IrO2 (space group P42/mnm), +6.75% shear strain between [110] and [001]
functional: v2-sregTM
density of electronic states g(E) within roughly 0.2 eV on either side of the Fermi level: 0.496 states/eV per atom

Ca2Sc3S6 (space group C2/m)
functional: r2SCAN+D3(BJ)-ATM
formation energy from the elements: -2.4 eV per atom

IrCo3Ag (space group R3m)
functional: r2SCAN meta-GGA
net magnetic moment μ: 1.3 μ_B/atom

Cd2Hg3S2Se3 (space group Cm)
functional: mBJ
calculated band gap: 0.9 eV

CaSbO3 (space group C2/m)
functional: MACE-MPA-0 (machine-learned potential)
VRH shear modulus G: 35.65 GPa
Hill-averaged Young's modulus: 97.47 GPa
Voigt-Reuss-Hill Poisson ratio ν_VRH: 0.367
aggregate compressional wave velocity V_P: 5.837 km s⁻¹
transverse wave speed c_T in a polycrystalline solid: 2.674 km s⁻¹
Debye temperature Θ_D from the average sound velocity: 372.4 K

Sc4RuCo2Zn (space group R-3m)
functional: HSE06 hybrid DFT
formation energy from the elements: -0.4 eV per atom

Ni2N (space group Pbcn), on the lattice of Mn2N
functional: r2SCAN meta-GGA
⟨d_NN⟩: 1.891 Å
mean distance d_avg of the 3 nearest atoms from the Ni site: 1.954 Å

MgMnRu2 (space group R-3m), +3% biaxial strain in the (0001) plane
functional: r2SCAN meta-GGA
average volume per atom: 14 Å³/atom

Ti4CoAu (space group P4/mmm)
functional: EAM (force field)
remark: doubtful: it relaxed to a cell whose proportions differ from the given one's by over 8%
elastic tensor component C44: 58.85 GPa
Voigt-Reuss-Hill Poisson ratio ν_VRH: 0.372
aggregate compressional wave velocity V_P: 4.645 km s⁻¹
transverse wave speed c_T in a polycrystalline solid: 2.098 km s⁻¹
Debye temperature Θ_D from the average sound velocity: 275.6 K

C7H6ClNO4S (space group P-1), -1% uniaxial strain along [001]
functional: PET-OMat-S+D3(BJ) (machine-learned potential)
energy relative to the unstrained structure: -0.010 meV atom⁻¹
σ_uniaxial (tensile > 0): -0.098 GPa

TaGeW2Si2 (space group Amm2), at 20 GPa
functional: PET-OMat-S (machine-learned potential)
average volume per atom: 14 Å³/atom

Ba6MgAu (space group I4/mmm)
functional: HSE06 hybrid DFT
density of electronic states g(E) within roughly 0.2 eV on either side of the Fermi level: 1.116 states/eV per atom
VRH shear modulus G: 7.98 GPa
Hill-averaged Young's modulus: 19.54 GPa
elastic tensor component C11: 20.73 GPa
elastic tensor component C12: 9.43 GPa
elastic tensor component C13: 6.75 GPa

MgGa (space group C2/m), -0.8% uniaxial strain along [001]
functional: r2SCAN meta-GGA
largest Mg–ligand distance in the first coordination shell: 3.315 Å
mean transverse strain ε_trans: 0.238 %

K3Na2Br5 (space group I4/mmm)
functional: r2SCAN meta-GGA
formation energy from the elements: -2.0 eV per atom

Sc2O3 (space group R-3)
functional: MACE-MPA-0+D3(BJ) (machine-learned potential)
average volume per atom: 12 Å³/atom
experiment: Sc2O3 (Ia-3): volume 11.80 Å³/atom (diffraction)

La2Lu2SiGeO (space group I4mm)
functional: BEEF-vdW
density of electronic states g(E) within roughly 0.4 eV on either side of the Fermi level: 0.755 states/eV per atom

YFe4Cu3O12 (space group Im-3), spins up-up-down-down
functional: HSE06 hybrid DFT
maximum local spin moment: 1.019 μB

Ta2W5 (space group R-3m)
functional: HSE06 hybrid DFT
elastic tensor component C33: 406.8 GPa
elastic tensor component C44: 137.5 GPa
Voigt-Reuss-Hill Poisson ratio ν_VRH: 0.309
aggregate compressional wave velocity V_P: 4.967 km s⁻¹
transverse wave speed c_T in a polycrystalline solid: 2.611 km s⁻¹
Debye temperature Θ_D from the average sound velocity: 342.5 K

alpha-nitrogen (N), +2.25% shear strain between [001] and [110]
functional: HSE06+D3(BJ)
calculated band gap: 9.4 eV
experiment: N2 (Pa-3): optical gap 8.5 eV (film, 6 K, VUV absorption)

La3LuCo4Sn2 (space group Amm2)
functional: DFT (PBEsol)
largest Sn–ligand distance in the first coordination shell: 3.359 Å

HgMg4S5 (space group I-4), +3% uniaxial strain along [110]
functional: HSE12
calculated minimum direct band gap: 3.694 eV

MgGeO3 (space group P4mm)
functional: DFT-LDA
CBM effective mass: 0.25 m_e

In2ScPd3 (space group P4/mmm)
functional: vdW-DF-C09
average volume per atom: 17 Å³/atom

hcp Ru
functional: GW (G0W0 from PBEsol)
density of electronic states g(E) within roughly 0.2 eV on either side of the Fermi level: 0.756 states/eV per atom
mean Fermi velocity ⟨v_F⟩: 6.762 10⁵ m/s

SrYF5 (space group Immm)
functional: PET-MAD-S 1.6 (machine-learned potential)
incompressibility: 60 GPa

Zr3W3C5 (space group Cm), +2% biaxial strain in the (001) plane
functional: LAK
density of electronic states g(E) within roughly 0.4 eV on either side of the Fermi level: 0.367 states/eV per atom

LaBiCu2O4 (space group P-3m1), on the lattice of LaYCu2O4
functional: GAM
incompressibility: 116 GPa

Pr2Zr2O5S2 (space group I4/mmm), at 10 GPa
functional: r2SCAN meta-GGA
net magnetic moment μ: 0.4 μ_B/atom

cubic BaTiO3 (space group Pm-3m), +4.5% shear strain between [001] and [110]
functional: DFT (PBEsol)
orientationally averaged electronic relative permittivity ε_r,∞: 6.796
direction-averaged n(0): 2.607
experiment: unstrained BaTiO3 (P4mm): electronic permittivity 5.8 (from n squared); unstrained BaTiO3 (cubic, Pm-3m): refractive index 2.4 (single crystal, approximate, above Curie point, interferometry)

C7H4Cl2O (space group P21), -3% biaxial strain in the (001) plane
functional: rVV10
remark: doubtful
hole conductivity effective mass (directional harmonic mean): 2.165 m_e

HgNiC4N4S4 (space group I-4)
functional: vdW-DF-C09
remark: doubtful: it includes the strain energy of another functional's geometry
formation energy from the elements: 0.3 eV per atom

YScSe (space group P4/nmm), -1.6% biaxial strain in the (001) plane
functional: MACE-MPA-0 (machine-learned potential)
average volume per atom: 22 Å³/atom